Calculated properties

r²SCAN predicts that CaTh3As4 (space group Pm-3m) has a shear modulus G of 51 GPa and a Young's modulus (Y) of 130 GPa. r2SCAN+U gives Gd2Mo2O7 (space group I4_1/a) a shear modulus G of 90 GPa and a Young's modulus (Y) of 234 GPa. r²SCAN predicts that MnRu3 (space group P63/mmc) has a shear modulus G of 132 GPa and a Young's modulus (Y) of 333 GPa. r²SCAN gives Sr2Si5N8 (space group Pmn2_1) a shear modulus G of 97 GPa and a Young's modulus (Y) of 245 GPa. GGA-PBEsol gives ScZr3N4 (space group Pm-3m) a shear modulus G of 171 GPa and a Young's modulus (Y) of 421 GPa. r²SCAN gives SrMg5Sn2 (space group Immm) a shear modulus G of 30 GPa and a Young's modulus (Y) of 71 GPa. r2SCAN+U predicts that FeIn(BO3)2 (space group R-3) has a shear modulus G of 88 GPa and a Young's modulus (Y) of 229 GPa. r2SCAN+rVV10 predicts that Ruddlesden-Popper Ba2SnO4 (space group I4/mmm) has a shear modulus G of 57 GPa and a Young's modulus (Y) of 147 GPa. r²SCAN predicts that Mg2GeSiP4 (space group I-4) has a shear modulus G of 36 GPa and a Young's modulus (Y) of 94 GPa. r2SCAN+rVV10 gives zinc-blende InSb (space group F-43m) a shear modulus G of 22.5 GPa and a Young's modulus (Y) of 57.9 GPa. In experiments on InSb (F-43m), the shear modulus is 22.1 GPa (isotropic average of measured elastic constants) and the Young's modulus is 61.9 GPa (zincblende, isotropic polycrystal average). r²SCAN predicts that NiVO4 (space group C2/c) has a shear modulus G of 55.8 GPa and a Young's modulus (Y) of 141 GPa. r²SCAN gives HfVTc (space group Imma) a shear modulus G of 72 GPa and a Young's modulus (Y) of 192 GPa. r²SCAN gives Th2SiN2 (space group I4/mmm) a shear modulus G of 30 GPa and a Young's modulus (Y) of 79 GPa. r²SCAN gives NaAgS5 (space group P2/c) a shear modulus G of 7 GPa and a Young's modulus (Y) of 18 GPa. r²SCAN predicts that Rb3(CO3)F (space group R-3c) has a shear modulus G of 12 GPa and a Young's modulus (Y) of 31 GPa. r2SCAN+rVV10 predicts that orthorhombic tin monosulfide (space group Pnma) has a shear modulus G of 22 GPa and a Young's modulus (Y) of 54 GPa. Experiment gives it a shear modulus of 23.11 GPa (polycrystal, 97% dense, ultrasonic speeds) and a Young's modulus of 39.6 GPa (ultrasonic pulse echo). r²SCAN predicts that CaPd2As (space group Pnma) has a shear modulus G of 32 GPa and a Young's modulus (Y) of 86 GPa. r²SCAN predicts that TiNb2C2 (space group C2/c) has a shear modulus G of 100 GPa and a Young's modulus (Y) of 259 GPa. r²SCAN gives YMn6Ge6 (space group P6/mmm) a shear modulus G of 97 GPa and a Young's modulus (Y) of 233 GPa. r²SCAN gives CuRuO4 (space group Cmmm) a shear modulus G of 88 GPa and a Young's modulus (Y) of 231 GPa. r²SCAN gives Sc4Pt7Ga6 (space group Im-3m) a shear modulus G of 89 GPa and a Young's modulus (Y) of 225 GPa. r2SCAN+rVV10 gives Sn5S6 (space group C2/m) a shear modulus G of 20.9 GPa and a Young's modulus (Y) of 54 GPa. r²SCAN gives rock-salt SrO (space group Fm-3m) a shear modulus G of 60 GPa and a Young's modulus (Y) of 148 GPa. Measurements on it find a shear modulus of 58.7 GPa and a Young's modulus of 143 GPa (cubic, 293 K, polycrystal average from single-crystal data). r²SCAN gives Ta3W13 (space group Pm-3m) a shear modulus G of 140 GPa and a Young's modulus (Y) of 363 GPa. r2SCAN+rVV10 gives La2C2F (space group C2/m) a shear modulus G of 36 GPa and a Young's modulus (Y) of 92 GPa. r2SCAN+rVV10 gives CeMo6S8 (space group R-3) a shear modulus G of 52 GPa and a Young's modulus (Y) of 131 GPa. r²SCAN gives LaY2Pt (space group Pnma) a shear modulus G of 19.5 GPa and a Young's modulus (Y) of 52 GPa. r²SCAN predicts that Ta2CrOs (space group Fm-3m) has a shear modulus G of 131 GPa and a Young's modulus (Y) of 339 GPa. r²SCAN gives rock-salt rubidium bromide (space group Fm-3m) a shear modulus G of 7.1 GPa and a Young's modulus (Y) of 18 GPa. Experimentally, it has a shear modulus of 6.5 GPa (298 K, Hill average of single-crystal elastic constants, ultrasonic) and a Young's modulus of 17 GPa (polycrystal, 298 K). r²SCAN gives NiAs-type iron monoantimonide a shear modulus G of 50 GPa and a Young's modulus (Y) of 122 GPa. r²SCAN predicts that InPS4 (space group I-4) has a shear modulus G of 13 GPa and a Young's modulus (Y) of 33 GPa. r²SCAN gives NpNbO4 (space group C2/c) a shear modulus G of 58 GPa and a Young's modulus (Y) of 152 GPa.